formula; space group; functional; computed band-gap energy [eV]; observed
hexagonal bismuth phosphate; P3121; HSE; 5.78; BiPO4 (P21/c): optical gap 3.8 eV (from a Tauc plot for an indirect gap, at an unstated temperature, by diffuse reflectance, on a powder)
M-type LuTaO4; C2/c; HSE; 5.75; -
tetragonal TaNi2; I4/mmm; r²SCAN; 0.00; -
monoclinic CaY2Te4; P2/m; HSE; 1.22; -